Task: estimate the r2SCAN+rVV10 result for PbSbTe₃ (space group P2₁/m).
Answer: frequency of the lowest Γ-point optical mode (negative values denote imaginary frequencies) 27.72 cm⁻¹

Q: What does HSE06 give for scandium disilicide (ScSi₂) (space group P2₁/m) (in the unit cell of TiSi₂)?
A: The frequency of the lowest Γ-point optical mode (negative values denote imaginary frequencies) is 202.9 cm⁻¹.

Task: estimate the PET-OMat-S (machine-learned potential) result for Ru₃Sc₃BP₂ (space group P6̄2m).
Answer: frequency of the lowest Γ-point optical mode (negative values denote imaginary frequencies) 155.1 cm⁻¹

Task: estimate the PET-MAD-S 1.6 (machine-learned potential) result for ZnPtSi (space group F4̄3m).
Answer: frequency of the lowest Γ-point optical mode (negative values denote imaginary frequencies) 189.6 cm⁻¹

Task: estimate the HSE06 result for Al2In2PAsSb2 (space group Fmm2) (-2% uniaxial strain along [100]).
Answer: frequency of the lowest Γ-point optical mode (negative values denote imaginary frequencies) 63.85 cm⁻¹

Task: estimate the HSE06 result for LaNiO4 (space group P-1).
Answer: frequency of the lowest Γ-point optical mode (negative values denote imaginary frequencies) 94.06 cm⁻¹

Q: What does GGA-PBEsol give for V5Ni (space group P2/m) (+1.5% biaxial strain in the (001) plane, other dimensions held) (remark: doubtful: it relaxed to a cell whose proportions differ from the given one's by over 8%)?
A: The frequency of the lowest Γ-point optical mode (negative values denote imaginary frequencies) is 137.9 cm⁻¹.

Q: What does HSE06 give for MgHgSe₂ (space group Pmc2₁) (under biaxial strain of +3.6% in the (001) plane, other dimensions fixed)?
A: The frequency of the lowest Γ-point optical mode (negative values denote imaginary frequencies) is 25.79 cm⁻¹.

Task: estimate the GGA-PBEsol result for Cu₂SrO₂ (space group I4₁/amd) (ε_biax = +1% in the (001) plane).
Answer: frequency of the lowest Γ-point optical mode (negative values denote imaginary frequencies) 54.85 cm⁻¹, direction-averaged lattice contribution to the thermal conductivity at room temperature 1.926 W/m·K, lattice contribution to the thermal conductivity normal to the c axis at room temperature 1.776 W/m·K, κL,c(300 K) 2.225 W/m·K and average κL at room temperature (isotopically pure) 1.932 W/m·K

Task: estimate the r²SCAN result for low quartz (silica) (ε_biax = -2% in the (0001) plane).
Answer: frequency of the lowest Γ-point optical mode (negative values denote imaginary frequencies) 138.8 cm⁻¹, direction-averaged lattice contribution to the thermal conductivity at room temperature 9.316 W/m·K, lattice contribution to the thermal conductivity normal to the c axis at room temperature 6.790 W/m·K, κL,c(300 K) 14.37 W/m·K and average κL at room temperature (isotopically pure) 9.341 W/m·K
As measured, unstrained SiO2 (P3121) has a thermal conductivity of 10.4 W/(m K) (single crystal, along c, 300 K, TPRC recommended value from compiled measurements). As measured, unstrained SiO2 (P3221) has a thermal conductivity of 6.21 W/(m K) (in the basal plane, 300 K, TPRC recommended value from measurements). As measured, unstrained SiO2 (quartz, P3121) has a thermal conductivity of 9 W/(m K).

Task: estimate the r2SCAN+D3(BJ) result for KSnFI2 (space group P21/m).
Answer: frequency of the lowest Γ-point optical mode (negative values denote imaginary frequencies) 36.00 cm⁻¹

Task: estimate the r²SCAN result for InGa2N2As (space group Imm2) (+1.5% biaxial strain in the (001) plane).
Answer: frequency of the lowest Γ-point optical mode (negative values denote imaginary frequencies) 73.54 cm⁻¹

Task: estimate the PET-OMat-S (machine-learned potential) result for Nb₂TiSi₂C₅ (space group R3m).
Answer: frequency of the lowest Γ-point optical mode (negative values denote imaginary frequencies) 60.54 cm⁻¹

Q: What does GGA-PBEsol give for Sc3CoAl3Ge2 (space group P-62m) (+0.5% biaxial strain in the (10-10) plane)?
A: The frequency of the lowest Γ-point optical mode (negative values denote imaginary frequencies) is 166.8 cm⁻¹.

Q: What does GGA-PBEsol give for wurtzite GaP (space group P63mc) (+1.5% biaxial strain in the (10-10) plane, other dimensions held)?
A: The frequency of the lowest Γ-point optical mode (negative values denote imaginary frequencies) is 77.48 cm⁻¹.

Task: estimate the GGA-PBEsol result for NaBe4Sb3 (space group R-3m).
Answer: frequency of the lowest Γ-point optical mode (negative values denote imaginary frequencies) -41.30 cm⁻¹

Q: What does GGA-PBEsol give for Mg3BN3 (space group P4/mmm) (at 8 GPa)?
A: The frequency of the lowest Γ-point optical mode (negative values denote imaginary frequencies) is 142.7 cm⁻¹, the direction-averaged lattice contribution to the thermal conductivity at room temperature is 26.02 W/m·K, the lattice contribution to the thermal conductivity normal to the c axis at room temperature is 30.77 W/m·K, the κL,c(300 K) is 16.51 W/m·K and the average κL at room temperature (isotopically pure) is 27.16 W/m·K.

Task: estimate the PBEsol+D3(BJ) result for fluorine (F) (space group I4/m) (P = 2 GPa).
Answer: frequency of the lowest Γ-point optical mode (negative values denote imaginary frequencies) -100.4 cm⁻¹

Task: estimate the HSE06 result for Co₂Sc₃Mg (space group P4/mmm).
Answer: frequency of the lowest Γ-point optical mode (negative values denote imaginary frequencies) 104.6 cm⁻¹

Task: estimate the MACE-MPA-0 (machine-learned potential) result for SnCo₂MnSc₂ (space group P3̄m1).
Answer: frequency of the lowest Γ-point optical mode (negative values denote imaginary frequencies) 110.0 cm⁻¹

Task: estimate the rVV10 result for zirconium monotelluride (ZrTe) (space group P4/nmm).
Answer: frequency of the lowest Γ-point optical mode (negative values denote imaginary frequencies) 64.36 cm⁻¹

Task: estimate the MACE-MPA-0 (machine-learned potential) result for CdNa₃H₅ (space group I4/mcm).
Answer: frequency of the lowest Γ-point optical mode (negative values denote imaginary frequencies) -247.4 cm⁻¹

Q: What does r²SCAN give for ZnMgFr₂I₆ (space group P3̄m1)?
A: The frequency of the lowest Γ-point optical mode (negative values denote imaginary frequencies) is 23.71 cm⁻¹, the mean electronic dielectric constant ε∞ is 3.655, the orientationally averaged refractive index in the long-wavelength limit is 1.912 and the optical birefringence (extraordinary minus ordinary) is 0.041.

Task: estimate the SevenNet-0 (machine-learned potential) result for MoNb (space group Amm2).
Answer: frequency of the lowest Γ-point optical mode (negative values denote imaginary frequencies) 86.12 cm⁻¹